First-principles data

formula; space group; method; volume [A^3/atom]; experimental value
Ba3As2O8; R-3m; PBEsol; 15.5; volume = 15.63 Å³/atom (diffraction)
SrBi2O6; P-31m; r2SCAN; 16.0; volume = 15.77 Å³/atom (diffraction)
beta-LiPb; Pm-3m; MACE-MPA-0 (machine-learned potential); 22.9; volume = 21.84 Å³/atom (diffraction)
Cd₈Te₃SSe₄; R3m; Stillinger-Weber (force field); 29.6; -
RuIr₃; Pm3̄m; PBE; 14.3; -
AlNbO4; Cmc21; PBE; 12.3; -
TlGa₃Ge₄Te₄; Cm; PBE+D3(BJ); 28.6; -
Hf3ZrN4; R-3m; PBE; 11.8; -
diamond-cubic Ge; Fd-3m; LDA; 21.8; volume = 22.63 Å³/atom (298 K, diffraction)
SiO2; Pna21; MACE-MPA-0 (machine-learned potential); 15.7; SiO2 (P3221): volume = 12.56 Å³/atom (diffraction)
Ta₂GeTe; Imm2; PET-OMat-S (machine-learned potential); 19.7; -
BaNbS₃; P6₃/mmc; PBEsol; 22.5; -
HfSnS4; Imma; PET-OMAD-S (machine-learned potential); 22.7; -
B1 NaH; -; PBEsol+D3(BJ); 12.9; volume = 14.53 Å³/atom (diffraction)
Ti2Mo3; C2/m; EAM (force field); 16.4; -
berlinite AlPO₄; P3₁21; PBE; 13.8; volume = 12.88 Å³/atom (298 K, diffraction)
Co₂Pd₃PtNi₂; Amm2; PBEsol; 12.7; -
Ge₃Sn₃N₈; Pm; PBE; 14.8; -
GaAlPSb; R3m; PET-OMat-S (machine-learned potential); 25.5; -
TaWC2; Pmm2; PBEsol; 10.8; -
Ti₄Ta₂MoWSi₈; Amm2; PET-MAD-S 1.6 (machine-learned potential); 14.8; -
zinc-blende BP; F-43m; PBE; 11.7; volume = 11.68 Å³/atom (diffraction)
TaNbO₄; Pmmm; LDA; 11.4; -
Sb₄Se₃TeS₂; Cm; PET-MAD-S 1.6+D3(BJ) (machine-learned potential); 27.2; -